First-principles data

C6MoNb3Ta4 [Pm]
functional: DFT-PBE
DOS near E_F (about ±0.4 eV): 0.316 states/eV per atom

Ca3F8Pb [Pm-3m], neutral fluorine-site vacancy (V_F), 24-atom supercell, referenced to the pure elements
functional: SevenNet-0 (machine-learned potential)
formation enthalpy: 5.15 eV

TiWBSe [P-6m2], neutral Ti vacancy, 32-atom cell, from the pure elements
functional: PBE+rVV10L
remark: doubtful: it includes the strain energy of another functional's geometry
formation enthalpy: 3.90 eV

BN [F-43m], (110) surface, 15.3 Å film
functional: DFT-PBEsol
electron affinity (EA): 4.30 eV
expt.: BN (cubic, F-43m): electron affinity -0.3 eV

CHf2N [R-3m], tin incorporated on the hafnium sublattice (Sn_Hf), Sn doping level: 7.14%
functional: DFT-PBEsol
DOS near E_F (about ±0.4 eV): 0.235 states/eV per atom

BCTa4 [P4/mcc], tungsten incorporated on the tantalum sublattice (W_Ta), 1/16 substitution
functional: DFT-PBEsol
remark: doubtful: the cells may differ in a second way, such as a distortion that only some of them made, so their differences needn't come from the stated change
DOS near E_F (about ±0.4 eV): 0.428 states/eV per atom

MnS2 [Pa-3]
functional: DFT-PBE
atomic volume: 14.1 Å³/atom

Mo3Se2Te6W [P3m1], vanadium incorporated on the molybdenum sublattice (site 1 of 3), 1/9 substitution
functional: rVV10
unit-cell parameter a: 3.547 Å
cell parameter along the c axis: 27.66 Å
average nearest-neighbor distance at the 6-coordinate dopant site: 2.631 Å
per-atom volume change ΔV/V_0: -0.377 %

Pb2W [P6222], (0001) face, t_film = 10.1 Å
functional: DFT-PBE
remark: doubtful: it includes the strain energy of another functional's geometry
surface energy per unit area: 0.34 J/m2

CGe4PbSi3Sn [Cm], (010) face, t_film = 7.8 Å
functional: DFT-PBE
work function φ: 4.23 eV

dhcp Al, neutral vacancy (V_Al) (site 2 of 2), simulation box of 48 atoms
functional: AM05
remark: doubtful
DOS near E_F (about ±0.4 eV): 0.412 states/eV per atom

MoSi2-type FeAl2 [I4/mmm], (101) surface, 14.0 Å film
functional: DFT-PBEsol
remark: doubtful
work function φ: 4.18 eV

Hg6Si2O7 [C2/m], Ga substituting for Si, 1 in 4
functional: DFT (LDA)
remark: doubtful: it includes the strain energy of another functional's geometry
substitution energy: 4.31 eV

rock-salt RbF [Fm-3m], (001) surface, 11.2 Å film
functional: HSE06@PBE
computed minimum vertical band gap: 6.847 eV
expt.: bulk RbF (Fm-3m): band gap 10.3 eV

AgCl, thin (001)-oriented layer, slab thickness of about 11 Å
functional: DFT-PBEsol
electron affinity (EA): 4.52 eV

Sc6NiTe2 [P31m], Br substituting for Te, 1 in 6
functional: DFT-PBEsol
DOS near E_F (about ±0.4 eV): 1.066 states/eV per atom

CoIrSi2 [P21], (001) face, t_film = 9.2 Å
functional: DFT-PBEsol
remark: doubtful: it includes the strain energy of another functional's geometry
surface energy per unit area: 1.83 J/m2

Pd2Pt [P-3m1]
functional: DFT-PBE
remark: doubtful
DOS near E_F (about ±0.4 eV): 1.508 states/eV per atom

CGe6Si [P3m1], (11-20) face, t_film = 3.9 Å
functional: DFT-PBE
computed minimum vertical band gap: 0.517 eV

Al2GaSb3 [P3m1], (11-20) face, t_film = 8.8 Å
functional: PBE0@PBE
computed minimum vertical band gap: 2.347 eV

ordered Hf0.5Zr0.5N [P-6m2]
functional: optB88-vdW
remark: doubtful
average v_F: 4.641 10⁵ m/s

Sb2OS2 [P4/nmm], sheet, 1 layer
functional: PBE+D3(BJ)
electron affinity (EA): 4.12 eV

chalcopyrite AgAlSe2, (110) face, t_film = 8.5 Å
functional: DFT-PBEsol
IP: 5.79 eV

AgCuO [P4322], (100) face, t_film = 13.2 Å
functional: DFT-PBEsol
IP: 5.44 eV